Lattice constant c: theory against experiment

### Mo3InSe3 (P63/m)
| source | value | notes |
|---|---|---|
| GGA-PBE | 4.512 Å | calculated |
| r²SCAN | 4.494 Å | calculated |
| GGA-PBEsol | 4.478 Å | calculated |
| lab | 4.49 Å | - |
| lab | 4.493 Å | hexagonal quasi-1D chain structure, X-ray diffraction |
| lab | 4.492 Å | Tl2Mo6Se6 type, single crystal, X-ray diffraction |

### Ba3CaIr2O9 (P-3m1)
| source | value | notes |
|---|---|---|
| r²SCAN | 7.164 Å | calculated |
| lab | 7.166 Å | polycrystal, powder X-ray diffraction |

### SmCo2Ge2 (I4/mmm)
| source | value | notes |
|---|---|---|
| GGA-PBEsol | 10.25 Å | calculated |
| lab | 10.12 Å | powder X-ray diffraction |
| lab | 10.133 Å | CeAl2Ga2 type |
| lab | 10.14 Å | single crystal, 295 K, single-crystal X-ray diffraction |

### KO3 (I4/mcm)
| source | value | notes |
|---|---|---|
| GGA-PBE | 7.157 Å | calculated |
| lab | 7.141 Å | 253 K, diffraction |